Computed values

As1 Au3 Te4 (I-42m, #121) (+1.5% biaxial strain in the (001) plane) was studied in DFT (r2SCAN), where its N(E) within ~0.2 eV of EF equals 0.419 states/eV per atom, its strain energy per atom equals 1.609 meV atom⁻¹ and its average in-plane stress (tensile positive) equals 0.538 GPa.
Within DFT (r2SCAN), W2MnS4Se2 (P3m1) (remark: not the ground state) is found to have a N(E) within ~0.2 eV of EF of 0.153 states/eV per atom, a spin polarization near the Fermi level of 81.41 % and a largest local spin magnetic moment μ_spin of 3.322 μ_B.
Au1 Mg1 Ti1 Zn1 (F-43m, #216) (on the lattice of MgZrAuZn) was studied in MS-PBEl, where its N(E) within ~0.2 eV of EF equals 0.512 states/eV per atom and its average vF equals 4.168 10⁵ m/s.
Cd1 F6 Na2 (Fm-3m, #225) was studied in DFT (r2SCAN) (remark: doubtful: a missing or small moment may come from starting with too little spin, or none), where its N(E) within ~0.2 eV of EF equals 0.749 states/eV per atom.
Within r²SCAN+rVV10, Al1 Pd1 Ti1 (P63/mmc, #194) is found to have a N(E) within ~0.2 eV of EF of 0.700 states/eV per atom.
rhombohedral LaFeO3 (R-3c) was studied in BEEF-vdW, where its N(E) within ~0.2 eV of EF equals 0.602 states/eV per atom, its spin polarization near the Fermi level equals -50.25 % and its largest local spin magnetic moment μ_spin equals 3.028 μ_B. In experiments on LaFeO3 (Pnma), the ordered moment is 4.65 μB (for Fe, 43 K, neutron powder diffraction).
Within DFT-PBEsol, P1 Rh1 Sr1 (P-6m2, #187) is found to have a N(E) within ~0.2 eV of EF of 0.849 states/eV per atom.
Within hybrid DFT (HSE06), Ca1 Ga1 Ni1 Sr1 (R3m, #160) is found to have a N(E) within ~0.2 eV of EF of 0.685 states/eV per atom and an average vF of 4.648 10⁵ m/s.
Within DFT-PBEsol, Mg1 Ni1 Ru1 Zr1 (F-43m, #216) (on the lattice of ZrRuNiIn) is found to have a N(E) within ~0.2 eV of EF of 0.377 states/eV per atom, an average vF of 3.331 10⁵ m/s and a mean ρ0 × λ over crystal directions of 26.27 10⁻¹⁶ Ω m².
Within DFT-PBEsol, Ba1 Cd1 Pt4 (F-43m, #216) (+1% biaxial strain in the (001) plane) is found to have a N(E) within ~0.2 eV of EF of 0.747 states/eV per atom, a strain energy per atom of 2.175 meV atom⁻¹ and an average in-plane stress (tensile positive) of 1.785 GPa.
Ag1 Au4 Ni1 (P4/mmm, #123) (+3% shear strain between [100] and [001]) was studied in BEEF-vdW, where its N(E) within ~0.2 eV of EF equals 0.479 states/eV per atom, its strain energy per atom equals 2.220 meV atom⁻¹ and its shear stress equals 1.363 GPa.
Within DFT (r2SCAN), La1 Sr4 (R-3m, #166) is found to have a N(E) within ~0.2 eV of EF of 1.225 states/eV per atom.